Simulation summary

Task: estimate the DFT (PBEsol) result for substitutional Mn on the Co site (Mn(Co)) in CoAl₇ (P1̄) (substituted fraction x = 1/4).
Answer: a-axis length 2.820 angstrom, unit-cell edge length b 4.726 angstrom, c 9.108 angstrom, average distance from the dopant site to its 12 nearest neighbors 2.722 angstrom and per-atom volume change ΔV/V0 0.591 %

Task: estimate the DFT (PBE) result for substitutional P on the Se site (P(Se)) in a sheet of molybdenum(IV) selenide (x_P = 7.14%) (remark: doubtful).
Answer: total magnetic moment per cell 1 μB and largest local magnetic moment (spin contribution) 0.450 μB

Q: What does DFT (r2SCAN) give for substitutional Cd on the Si site (Cd(Si)) in SiAl₇ (P4/mmm) (substituted fraction x = 1/8)?
A: The energy of substitution is 0.12 eV.

Measurements on Se (P3221) find a = 4.366, c = 4.954 Å (gray hexagonal).
Task: estimate the PBE+D3(BJ) result for trigonal elemental selenium (P3₂21).
Answer: a-axis length 4.044 angstrom and c 5.135 angstrom

Task: estimate the DFT (PBEsol) result for B₂NP (P3m1).
Answer: ΔEf -0.32 eV per atom

Task: estimate the DFT (PBEsol) result for Al₃GaO₆ (Cm).
Answer: ρ_calc 4.195 g/cm^3, mean NN distance 1.801 angstrom, a-axis length 11.96 angstrom, unit-cell edge length b 2.960 angstrom, c 5.680 angstrom and conventional unit cell angle β 103.8 deg

In experiments on ZrTiO4 (alloy, Pbcn), the formation enthalpy is -2024 kJ/mol (298 K, oxide-melt solution calorimetry).
Task: estimate the DFT (PBE) result for ZrTiO4 (P21).
Answer: ΔEf -3.20 eV per atom

Task: estimate the DFT (PBE) result for a (110) slab of niobium(II) oxide (Pm3̄m) (slab thickness = 13.8 Å) (remark: doubtful: it includes the strain energy of another functional's geometry).
Answer: surface energy γ 2.06 J/m2

Q: What does HSE06@PBE give for a (110) slab of Cd₃SeS₂ (Cmc2₁) (slab thickness = 18.8 Å)?
A: The calculated bandgap is 2.14 eV.

In the lab, AlN (P63mc) shows an electron affinity of 1.9 eV.
Q: What does PBE+D3 give for a (101̄0) slab of wurtzite aluminium nitride (slab thickness = 5.4 Å)?
A: The electron affinity is 3.11 eV.

Q: What does HSE06@PBE give for the (001) surface of tetragonal BaO2 (I4/mmm) (13.8 Å film)?
A: The calculated bandgap is 4.07 eV.

Task: estimate the DFT (PBE) result for the (11-20) surface of Al3As2Sb (P3m1) (4.2 Å film).
Answer: ionisation energy 5.44 eV